Computed values

| Crystal | Space group | System | Method | Remark | Result | measured |
|---|---|---|---|---|---|---|
| wolframite-type InTaO4 | - | - | PBE0 | - | ΔEf -2.47 eV per atom | - |
| β-CdTeO3 | - | - | optB86b-vdW | - | mean atomic volume 14.9 A^3/atom | volume = 14.95 Å³/atom (293 K, diffraction) |
| calcium germanide (Ca2Ge) | Pnma, No. 62 | - | r2SCANh | - | ΔEf -0.73 eV per atom | - |
| hexagonal CuSe | - | - | PET-OMATPES (a learned potential that was trained on r2SCAN), at its own relaxed structure and not DFT's | - | mean atomic volume 19.8 A^3/atom | volume = 19.31 Å³/atom (diffraction) |
| mercury chromium sulfide (HgCr2S4) | Fd-3m, No. 227 | - | revTPSS | - | unit-cell edge length a 10.282 Å | a = 10.273 Å (spinel, 298 K) |
| TiOBr | Pmmn, No. 59 | - | B3LYP | it relaxed far from the starting structure | calculated Eg 2.44 eV | band gap = 1.65 eV |
| chalcostibite CuSbS2 | Pnma, No. 62 | - | optB88-vdW | without LO-TO splitting | highest-frequency Γ mode without LO–TO splitting 323 1/cm | CuSbS2 (chalcostibite, Pnma): highest zone-centre phonon = 335 cm⁻¹ (film, Raman) |
| zero-dimensional perovskite Cs4PbBr6 | R-3c, No. 167 | on the r2SCAN+rVV10 structure | G₀W₀@r2SCAN | - | calculated Eg 6.19 eV | optical gap = 3.94 eV (single crystal, 295 K, optical absorption) |
| strontium tin selenide (Sr2SnSe5) | P21212, No. 18 | - | MS2 | - | calculated Eg 1.27 eV | - |
| WOCl4 | I4, No. 79 | - | vdW-DF3-opt2 | - | unit-cell edge length a 8.397 Å; unit-cell parameter c 3.883 Å | a = 8.48, c = 3.995 Å (crystal structure determination) |
| K2Mn(SO4)2·2H2O | P-1, No. 2 | - | HSE06+D3 | D3 may have made this false | mean atomic volume 11.6 A^3/atom | volume = 11.94 Å³/atom (diffraction) |
| Na6Si3OS8 | P21/c, No. 14 | on the r2SCAN structure | B3LYP | - | calculated Eg 4.94 eV | Na6Si3OS8 (monoclinic): band gap = 3.57 eV |
| Ba3MgSb2O9 | P63/mmc | - | BLYP | of the electrons alone, at long wavelengths | refractive index (RI) 1.98; linear birefringence 0.0468 | - |
| FeB-type LaSi | - | - | revPBE | - | unit-cell edge length a 8.500 Å; b 4.032 Å; unit-cell parameter c 6.093 Å | a = 8.392, b = 3.999, c = 6.062 Å (X-ray diffraction, on the paper's own axes) |
| BiCdO2Cl | P21/m | - | r2SCANh | - | unit-cell edge length a 6.116 Å; b 4.138 Å; unit-cell parameter c 7.598 Å; ∠(a, c) 100.75 deg | a = 7.588, b = 4.14, c = 6.059 Å (293 K, powder X-ray diffraction, on the paper's own axes) |
| low-temperature GeS2 | Fdd2, No. 43 | - | OFR2 | - | ΔEf -0.36 eV per atom | GeS2 (P21/c): formation enthalpy = -125 kJ/mol (at 298 K, by fluorine bomb calorimetry) |